Simulation summary

Crystal	Symmetry	Case	Functional	Remark	Result	lab value
Mn4Pd2AlBi	Cm	-	PBEsol	not the ground state	lattice constant a 8.930 Å; lattice constant b 3.842 Å; lattice constant c 7.792 Å; density 9.171 g/cm³; mean distance to the nearest neighbour 2.651 Å; β of the conventional cell 115.1 °	-
CuCo	#187	-0.8% (10-10) biaxial strain	PBE	-	density of states within about 0.2 eV of the Fermi level 0.991 states/eV per atom; mean Fermi velocity 3.232 10⁵ m/s; spin polarisation near the Fermi level -66.04 %; largest spin moment on one atom 1.596 μB; energy relative to the unstrained cell 1.450 meV/atom; mean in-plane stress, positive in tension -2.294 GPa	-
Nb<sub>2</sub>Hf<sub>3</sub>N<sub>5</sub>	#166	pressurized to 3 GPa	LDA	-	lattice constant a 3.117 Å; lattice constant c 38.20 Å; density 12.27 g/cm³; mean distance to the nearest neighbour 2.195 Å; mean distance from the Hf site to its 6 nearest neighbours 2.200 Å	-
TiOHCl	#25	+1.6% (001) biaxial strain	LDA	doubtful	volume 11 Å³/atom	-
L12 Ag<sub>3</sub>Mg	-	-	r2SCAN	-	density 8.267 g/cm³; mean distance to the nearest neighbour 2.913 Å; lattice constant a 4.119 Å; mean distance from the Ag site to its 12 nearest neighbours 2.913 Å	a = 4.109 Å (diffraction)
FeSi-type RuSi	P213	-	PBEsol	doubtful: it includes the strain energy of another functional's geometry	formation energy -0.7 eV/atom	RuSi (phase not stated): formation enthalpy = -15.9 kcal/mol (298 K)
NbCoCu	Imma	-0.8% biaxial strain in the (001) plane	r2SCAN	-	net magnetic moment 0.6 μB/atom	-
ordered Sn<sub>0.125</sub>Si<sub>0.875</sub>C	#156	[11-20] axis strained uniaxially by +3%	PBE	-	lattice constant a 3.165 Å; lattice constant c 20.68 Å; density 3.740 g/cm³; mean distance to the nearest neighbour 1.906 Å; shortest distance from Sn to its first shell of neighbours 2.063 Å; longest distance from Sn to its first shell of neighbours 2.215 Å	-
RhNb<sub>3</sub>	#223	+1.6% (001) biaxial strain	PBEsol	-	density of states within about 0.2 eV of the Fermi level 0.781 states/eV per atom; energy relative to the unstrained cell 10.80 meV/atom; mean in-plane stress, positive in tension 6.942 GPa	-
PbSiGe2	P-4m2	-2% uniaxial strain along [110]	PBEsol	-	mean transverse strain 0.696 %	-
ordered Rb<sub>0.5</sub>K<sub>0.5</sub>Au	#225	pressurized to 1 GPa	PBEsol	-	lattice constant a 7.774 Å; density 7.329 g/cm³; mean distance to the nearest neighbour 3.366 Å; shortest distance from K to its first shell of neighbours 3.366 Å; longest distance from K to its first shell of neighbours 3.366 Å; change in volume -4.920 %	-
ordered Hf<sub>0.6</sub>Zr<sub>0.4</sub>S<sub>2</sub>	#12	[010] axis strained uniaxially by -1%	PBE	-	hole mass (harmonic mean over directions) 0.664 m_e	-
GST124 (GeSb<sub>2</sub>Te<sub>4</sub>)	-	two-dimensional structure	r2SCAN	doubtful	electron affinity 4.2 eV	-
β-quartz silicon dioxide	-	[1-100] axis strained uniaxially by +1%	MACE-MPA-0 (machine-learned potential)	-	volume 14 Å³/atom	unstrained SiO2 (P6222): volume = 13.23 Å³/atom (diffraction)
ordered PbHf<sub>0.5</sub>Ti<sub>0.5</sub>O<sub>3</sub>	#25	[010] axis strained uniaxially by -1%	PBEsol	-	lattice constant a 4.021 Å; lattice constant b 7.856 Å; lattice constant c 4.202 Å; density 9.217 g/cm³; mean distance to the nearest neighbour 2.038 Å; shortest distance from Ti to its first shell of neighbours 1.773 Å	-
TlCsF<sub>3</sub>	#225	-	LDA	-	hole mass (harmonic mean over directions) 0.883 m_e	-
WZr<sub>4</sub>C<sub>5</sub>	#166	-	RPBE	-	theoretical band gap 0.0 eV	-
w-boron nitride	-	-3% (10-10) biaxial strain	PBEsol	-	lattice constant c 4.079 Å; density 3.695 g/cm³; mean distance to the nearest neighbour 1.530 Å; shortest distance from N to its first shell of neighbours 1.530 Å; longest distance from N to its first shell of neighbours 1.555 Å; strain normal to the (10-10) plane 0.690 %	unstrained BN (wurtzite (B4), P63mc): a = 2.55, c = 4.215 Å (X-ray powder diffraction); unstrained BN (wurtzite, P63mc): density = 3.48 g/cm³ (300 K)
Co<sub>6</sub>Ru	#63	-	PET-OMat-S (machine-learned potential)	-	formation energy 0.3 eV/atom	-
ordered Cd<sub>0.25</sub>Zn<sub>0.75</sub>S	#156	uniaxial [0001] strain of +2.4%, laterally clamped	PBEsol0	-	theoretical smallest direct gap 3.011 eV	Cd0.25Zn0.75S (alloy, P63mc): band gap = 3.2 eV (film, optical absorption)
scandium tantalate (ScTaO<sub>4</sub>)	#15	-	MACE-MPA-0+D3(BJ) (machine-learned potential)	-	formation energy -3.4 eV/atom	-
Nb<sub>3</sub>Ta<sub>2</sub>ZrN<sub>6</sub>	#8	uniaxial [001] strain of +1.5%, laterally clamped	PET-MAD-S 1.6 (machine-learned potential)	-	energy relative to the unstrained cell 3.554 meV/atom; uniaxial stress, positive in tension 6.821 GPa	-
Cr<sub>4</sub>CaCoO<sub>8</sub>	#216	-	r2SCAN	not the ground state	net magnetic moment 1.1 μB/atom	-
3R-copper(I) aluminate	-	-	AM05	-	volume 10 Å³/atom	volume = 10.04 Å³/atom (diffraction)